Mn2SrF6 (space group #162); r2SCAN0; magnetization M: 1.11 Bohr magnetons per atom
Zn4Co3Rh (space group #123); LDA; magnetization M: 0.26 Bohr magnetons per atom
Fe3Si (space group Fm-3m); HSE06; magnetization M: 2.07 Bohr magnetons per atom; vs experiment: saturation moment per atom 1.21 μB (D0_3 (AlFe3 type), 6.5 K)
L12 PtFe3, (111) in-plane biaxial strain of -3%; LDA; magnetization M: 0.00 Bohr magnetons per atom; vs experiment: unstrained PtFe3 (Cu3Au type, Pm-3m): saturation moment per atom 2.24 μB (0 K, ordered state)
corundum V2O3 (space group R-3c), -2% biaxial strain in the (10-10) plane; vdW-DF-cx; magnetization M: 0.41 Bohr magnetons per atom
MoVSe4 (space group P-6m2); LDA; magnetization M: 0.11 Bohr magnetons per atom
Ni7Ge (space group #225), (001) in-plane biaxial strain of +1.2%; MS1; magnetization M: 0.48 Bohr magnetons per atom
Rb2VCl3F (space group Immm), +0.8% uniaxial strain along [001]; mBEEF (remark: not the ground state); magnetization M: 0.43 Bohr magnetons per atom
VCdMgO4 (space group #8); mTASK; magnetization M: 0.14 Bohr magnetons per atom
Co2B (space group #140); LDA+SOC; magnetization M: 0.55 Bohr magnetons per atom; vs experiment: saturation moment per atom 0.507 μB (Al2Cu type, bulk magnetic measurements)
ZnMnIn2F6 (space group #225), (110) in-plane biaxial strain of +2%; r2SCAN+rVV10; magnetization M: 0.50 Bohr magnetons per atom
MnCoTe (space group F-43m), -1.5% uniaxial strain along [111]; LDA; magnetization M: 1.33 Bohr magnetons per atom
Hf2CrN3 (space group Immm), -1.5% biaxial strain in the (001) plane; HSE06; magnetization M: 0.46 Bohr magnetons per atom
GdSrO4 (space group #8), keeping the SrLaO4 lattice; LDA+U (remark: doubtful: the cells may be in different spin or electronic states, so their differences needn't come from the stated change); magnetization M: 1.00 Bohr magnetons per atom
GaNiFeMn (space group #216), P = 10 GPa; LDA; magnetization M: 1.00 Bohr magnetons per atom; vs experiment: GaNiFeMn (F-43m) at ambient pressure: saturation moment per atom 0.8625 μB (5 K, SQUID magnetometry)
MoTeS4 (space group #10), (100) in-plane biaxial strain of +3%; r²SCAN; magnetization M: 0.33 Bohr magnetons per atom
V3Al (space group Pm-3n); HSE06; magnetization M: 0.51 Bohr magnetons per atom
YOsH6 (space group R-3m); GGA-PBEsol; magnetization M: 0.08 Bohr magnetons per atom
NdSF (space group #67); r²SCAN; magnetization M: 0.00 Bohr magnetons per atom
CoNbTi4 (space group #123), +6.75% [001]/[100] shear strain; HSE06; magnetization M: 0.16 Bohr magnetons per atom
PtV2S4Se2 (space group #156); PBEsol+SOC; magnetization M: 0.23 Bohr magnetons per atom
Fe2O3 (space group R-3c); WC; magnetization M: 0.40 Bohr magnetons per atom; vs experiment: saturation moment per atom 0.002 μB (α (hematite), in a saturating field, along perpendicular to [111], weak ferromagnetic moment of canted antiferromagnet)
InMn (space group #221); v2-sregTM (remark: not the ground state); magnetization M: 1.75 Bohr magnetons per atom
BaRuAsO6 (space group P312); GGA-PBEsol (remark: not the ground state); magnetization M: 0.30 Bohr magnetons per atom
Mn3Si (space group #223); HISS; magnetization M: 3.12 Bohr magnetons per atom
PdPt2Fe (space group #123); r²SCAN (remark: not the ground state); magnetization M: 1.03 Bohr magnetons per atom
Mn2CoIn (space group F-43m); AM05 (remark: not the ground state); magnetization M: 1.92 Bohr magnetons per atom; vs experiment: saturation moment per atom 0.475 μB (polycrystal, 5 K, SQUID)
AlMn2V (space group #139); r2SCAN+rVV10 (remark: doubtful); magnetization M: 1.05 Bohr magnetons per atom; vs experiment: AlMn2V (L2_1, Fm-3m): saturation moment per atom 0.455 μB
Fe2P (space group #140); SOGGA; magnetization M: 0.92 Bohr magnetons per atom; vs experiment: Fe2P (P-62m): net moment 0.98 μB/atom (by magnetisation measurements, on a single crystal)
PdFe7 (space group #229); v2-sregTM; magnetization M: 2.38 Bohr magnetons per atom
Ti3RhAl3Sn2 (space group P-62m), on the lattice of Sc3RhAl3Sn2; r²SCAN; magnetization M: 0.34 Bohr magnetons per atom
ReRbCl6 (space group #148); rev-vdW-DF2; magnetization M: 0.25 Bohr magnetons per atom